r²SCAN+U run on PbHfV2O8 (space group P2_1/c) finished: incompressibility = 112 GPa
r²SCAN run on Er2NiH6 (space group I4/mmm) finished: incompressibility = 113 GPa
r²SCAN run on ZnSiSb2 (space group I-42d) finished: incompressibility = 57 GPa
r²SCAN+U run on MgWO4 (space group P-1) finished: incompressibility = 122 GPa [measured: MgWO4 (wolframite, P2/c): bulk modulus = 160 GPa (powder, high-pressure x-ray diffraction)]
r²SCAN+U run on Ba2CuO3 (space group P4_2/mmc) finished: incompressibility = 94 GPa
r²SCAN run on Zr3C2O2 (space group R-3m) finished: incompressibility = 224 GPa
r²SCAN+U run on Fe2TiO5 (space group C2/c) finished: incompressibility = 205 GPa
r²SCAN run on CaMnO3 (space group Pnma) finished: incompressibility = 199 GPa [measured: bulk modulus = 171 GPa (orthorhombic perovskite, powder, angle-dispersive XRD under pressure)]